Calculated properties

NaBa3Ru2O9 (P63/mmc), La substituting for Ba (site 1 of 2), 1 in 6 | r2SCAN+rVV10 (remark: not the ground state) | net spin moment of the cell 7.001 μB | largest spin moment on one atom 1.009 μB
orthorhombic WReCo$_2$P$_2$ (Pmn2$_1$) | GGA-PBE | lattice constant a 3.789 Å | lattice constant b 5.717 Å | lattice constant c 6.711 Å | density 12.56 g/cm³ | mean distance to the nearest neighbour 2.234 Å | shortest distance between two atoms 2.164 Å
monoclinic TiGeSi (C2/c), (010) facet, 8.4 Å film | GGA-PBE (remark: doubtful: it includes the strain energy of another functional's geometry) | surface energy 1.40 J/m2
trigonal Hg$_2$ZnS$_2$Se (P3m1), (11$\bar{2}$0) facet, 4.2 Å film | DFT-LDA | ionization potential 5.96 eV
tetragonal TiAu$_2$ (I4/mmm), zirconium atom occupying a titanium lattice site (Zr$_{Ti}$), under -0.8% of biaxial strain in the (001) plane, 11.1% Zr | GGA-PBEsol | lattice constant a 3.386 Å | lattice constant c 8.584 Å | mean distance from the doped site to its 10 nearest neighbours 2.821 Å | change in volume per atom 0.824 %
trigonal WMoS$_3$Se (P3m1), bismuth atom occupying a sulfur lattice site (Bi$_{S}$) (site 2 of 3), 3.7% Bi | PBE+D3(BJ) (remark: doubtful: the moment doesn't fit the electron count, so bands are partly filled on this k-mesh) | net spin moment of the cell 0.753 μB | largest spin moment on one atom 0.110 μB
Li2AlGaO4 (Pc) | SevenNet-l3i5 (machine-learned potential) | bulk modulus 88 GPa
rhombohedral C (R$\bar{3}$m), two-dimensional structure, 3 layers | HSE03 (remark: doubtful) | work function 4.33 eV [measured: C (graphene monolayer, P63/mmc): work function 4.4 eV (monolayer, UPS)]